DFT results

## cubic yttrium hexaboride (Pm-3m), +2% strain applied along the [111] axis
r2SCAN results
average volume per atom: 9.8 Å^3/atom

## thortveitite-type magnesium pyroarsenate
PBEsol results
direction-averaged hole mass mh (harmonic mean): 1.323 m0
median energy of optical excitations: 9.762 eV

## tetragonal HfNi2Al5 (I4/mmm), -4.5% equibiaxial strain in (001), other strain components zero
CHGNet 0.3.0 (machine-learned potential) results
strain energy Es: 54.56 meV atom⁻¹
⟨σ∥⟩ (tension positive): -15.17 GPa

## cubic perovskite potassium niobate, +0.5% strain applied along the [001] axis
r2SCAN+D3(BJ)-ATM results
average volume per atom: 12.7 Å^3/atom
expt.: unstrained KNbO3 (P4mm): volume 12.98 Å³/atom (diffraction)